First-principles data

Within PBEsol, monoclinic AsBa₄ISe₂ (space group P2/m, #10) is found to have an atomic volume of 37.2 Å³/atom.
Within LDA, NaLi3Te2 (space group P-4m2) is found to have a calculated min. direct gap of 2.468 eV.
Within r2SCAN, NaS (space group P-1) is found to have a min. optical phonon freq. at Γ (imag. as negative) of 93.94 cm-1, an ε∞ (isotropic average) of 3.384 and a zero-frequency electronic refractive index (directional average) of 1.839.
trigonal ordered In₁.₅Ga₀.₅Sb (space group P3̄m1, #164) was studied in HSE06, where its enthalpy of formation equals 0.03 eV atom⁻¹.
Within optB88-vdW, cubic Sn₂Zn (space group Fm3̄m, #225) is found to have a min. optical phonon freq. at Γ (imag. as negative) of 63.48 cm-1.
hexagonal molybdenum mononitride (MoN) (space group P6₃/mmc, #194) (-0.75% strain applied along the [0001] axis) was studied in AM05, where its atomic volume equals 9.7 Å³/atom. Experiment gives unstrained MoN (P63mc) a volume of 10.01 Å³/atom (diffraction).
Within r²SCAN+rVV10, trigonal NbReSeTe₃ (space group P3m1, #156) is found to have an enthalpy of formation of -0.32 eV atom⁻¹.
monoclinic Ba₂BrCIN₂ (space group Cm, #8) was studied in PBEsol, where its elastic Debye temperature θD equals 145.6 K.
rhombohedral AuH₂Rb (space group R3̄m, #166) was studied in r2SCAN, where its CBM effective mass equals 0.56 m0.
InScAl3N5 (space group R3m) (+2.4% uniaxial strain along [0001]) was studied in r2SCAN, where its atomic volume equals 12.4 Å³/atom.
Within r²SCAN+SOC, rhombohedral AuGa₂La (space group R3̄m, #166) ((0001) plane strained biaxially by +1.5%) is found to have a density of states within about 0.2 eV of the Fermi energy of 0.414 states/eV per atom, a Fermi-surface average of vF of 5.920 10⁵ m/s, a strain energy Es of 4.947 meV atom⁻¹ and a ⟨σ∥⟩ (tension positive) of 2.386 GPa.
monoclinic iridium pernitride (IrN₂) (space group P2₁/c, #14) ((010) plane strained biaxially by -1.2%) was studied in HSE06, where its distance from nitrogen to the furthest atom in its first coordination sphere equals 1.409 Å and its ε⊥ (normal to the (010) plane) equals 0.344 %.